Calculated properties

## chalcopyrite lithium gallium ditelluride (I4̄2d)
r²SCAN results
optical dielectric constant calculated with r2SCAN: 6.60

## potassium chlorate(V) (I4̄2m)
r²SCAN results
optical dielectric constant calculated with r2SCAN: 2.13

## aluminium triazide (R3̄)
r²SCAN results
optical dielectric constant calculated with r2SCAN: 2.19

## aluminium orthophosphate (I4₁/amd)
r²SCAN results
optical dielectric constant calculated with r2SCAN: 3.05
measured: AlPO4 (P3221): electronic permittivity 2.35 (along c, optical value quoted from Weber's handbook)

## BaAgCuSiSe₄ (I4̄)
r²SCAN results
optical dielectric constant calculated with r2SCAN: 7.10

## bismuth sesquioxide (P3₂21)
r²SCAN results
optical dielectric constant calculated with r2SCAN: 4.21

## calcium dicarbide (P2)
r²SCAN results
optical dielectric constant calculated with r2SCAN: 6.29

## BeSiO₃ (R3̄c)
r²SCAN results
optical dielectric constant calculated with r2SCAN: 3.30

## orthorhombic NbO(PO4) (Pnma)
r²SCAN results
optical dielectric constant calculated with r2SCAN: 3.84

## AlPS4 (P-42c)
r²SCAN results
optical dielectric constant calculated with r2SCAN: 4.29

## Al₂(N₃)₃N (R3̄m)
r²SCAN results
optical dielectric constant calculated with r2SCAN: 2.00

## scheelite-type lutetium vanadate
r²SCAN results
optical dielectric constant calculated with r2SCAN: 4.84

## Si₆B₇P₇H₃₆ (R3m)
r²SCAN results
optical dielectric constant calculated with r2SCAN: 2.46

## CuMgCdInSe₄ (I4̄)
r²SCAN results
optical dielectric constant calculated with r2SCAN: 7.17

## calcium carbonate (C222₁)
r²SCAN results
optical dielectric constant calculated with r2SCAN: 3.08
measured: CaCO3 (calcite, R-3c): electronic permittivity 2.182 (along c, extrapolated from visible refractive index, refractive index dispersion)

## ilmenite-type calcium metaplumbate
r²SCAN results
optical dielectric constant calculated with r2SCAN: 4.44

## niobium dioxide fluoride (Imma)
r²SCAN results
optical dielectric constant calculated with r2SCAN: 4.60

## ZnAl2S4 (I-4)
r²SCAN results
optical dielectric constant calculated with r2SCAN: 4.74

## 2H-tungsten(IV) sulfide (P6₃/mmc)
r²SCAN results
optical dielectric constant calculated with r2SCAN: 10.65
measured: WS2 (3R, R3m): electronic permittivity 6.8 (along c, 77 K, derived from reflectance at 0.83 um, liquid-nitrogen temperature)

## KTlBr4 (Pnna)
r²SCAN results
optical dielectric constant calculated with r2SCAN: 3.54

## SrCdHf₂O₆ (Pmn2₁)
r²SCAN results
optical dielectric constant calculated with r2SCAN: 4.41

## MgSe (Pm-3n)
r²SCAN results
optical dielectric constant calculated with r2SCAN: 3.50
measured: MgSe (rock-salt, Fm-3m): electronic permittivity 5.95

## double perovskite LiBa2ReO6 (Fm-3m)
r²SCAN results
optical dielectric constant calculated with r2SCAN: 4.30

## La₄SbO₄I (P2/m)
r²SCAN results
optical dielectric constant calculated with r2SCAN: 6.70

## Al₃P₃N₈ (P4₃32)
r²SCAN results
optical dielectric constant calculated with r2SCAN: 5.13

## BiGaO3 (Cmcm)
r²SCAN results
optical dielectric constant calculated with r2SCAN: 5.99

## perovskite barium zirconium trisulfide (Pnma)
r²SCAN results
optical dielectric constant calculated with r2SCAN: 8.26

## stibnite (diantimony trisulfide)
r²SCAN results
optical dielectric constant calculated with r2SCAN: 11.17
measured: electronic permittivity 9.5 (along c, 320 K, infrared reflectance)

## SrScAlTiO₆ (P2₁)
r²SCAN results
optical dielectric constant calculated with r2SCAN: 4.67

## Cs₂SnI₄ (Cmce)
r²SCAN results
optical dielectric constant calculated with r2SCAN: 5.20

## MgCN2 (I-42d)
r²SCAN results
optical dielectric constant calculated with r2SCAN: 2.78

## Tl₂Hg₃Cd₅Te₉ (Cm)
r²SCAN results
optical dielectric constant calculated with r2SCAN: 10.49